Simulation summary

CHGNet 0.3.0 (machine-learned potential) run on rock-salt zirconium nitride [Fm-3m, No. 225] finished: mean atomic volume = 12.3 Å³/atom; vs experiment: volume 11.99 Å³/atom (diffraction)
GGA-PBEsol run on rock-salt hafnium nitride [Fm-3m, No. 225] finished: maximum zone-centre vibrational frequency of the computational cell = 519.2 1/cm, Poisson's ratio (Hill) = 0.253, longitudinal sound speed in the polycrystalline material = 6.098 km s⁻¹, polycrystalline transverse sound velocity = 3.506 km s⁻¹, Debye temperature (elastic) = 516.4 K; vs experiment: Poisson's ratio 0.28 (sound velocity), Debye temperature 291 K (NaCl type, 298 K, diffraction, X-ray Debye-Waller factors)
WC run on β-cristobalite silica [I-42d, No. 122], -2% uniaxial strain along [001] finished: calculated energy gap = 5.97 eV; vs experiment: unstrained SiO2 (amorphous, fused silica): band gap 9.0 eV (298 K)
HSE06@PBE run on zinc-blende ZnSe [F-43m] finished: calculated Eg (direct) = 2.363 eV; vs experiment: band gap 2.7 eV (p-type)
GGA-PBE run on Ir2RhPt [P4mm] finished: mean atomic volume = 14.7 Å³/atom
WC run on hexagonal TaC2 [P6/mmm, No. 191] finished: N(E) within ~0.2 eV of EF = 0.451 states/eV per atom, average vF = 7.730 10⁵ m/s
LDA run on cubic Ti3InN4 [Pm-3m, No. 221] finished: bulk modulus = 279 GPa
PET-OMAD-S (machine-learned potential) run on TaNbIr6 [Fm-3m] finished: polycrystalline transverse sound velocity = 3.129 km s⁻¹, Debye temperature (elastic) = 422.3 K
r²SCAN run on 1T-palladium ditelluride, -4.5% uniaxial strain along [11-20] finished: N(E) within ~0.2 eV of EF = 0.451 states/eV per atom, average vF = 6.975 10⁵ m/s, direction-averaged Drude plasma frequency = 5.543 eV, orientation-averaged ρλ product = 13.30 10⁻¹⁶ Ω m², elastic strain energy = 12.84 meV atom⁻¹, σ (uniaxial, tension positive) = -3.516 GPa; vs experiment: unstrained PdTe2 (P-3m1): plasma energy 4.5 eV (in the basal plane, 10 K, infrared reflectivity)
GGA-PBEsol run on TaMo3 [Cmmm] finished: N(E) within ~0.2 eV of EF = 0.475 states/eV per atom, average vF = 7.142 10⁵ m/s, GH = 113.0 GPa, E_Hill = 296.4 GPa, Poisson's ratio (Hill) = 0.312, longitudinal sound speed in the polycrystalline material = 5.802 km s⁻¹
r²SCAN run on L12 Ni3Ge [Pm-3m, No. 221] finished: mean atomic volume = 11.0 Å³/atom
MACE-MPA-0 (machine-learned potential) run on Cu3Au-type ScPt3 finished: mean atomic volume = 16.3 Å³/atom; vs experiment: volume 15.50 Å³/atom (diffraction)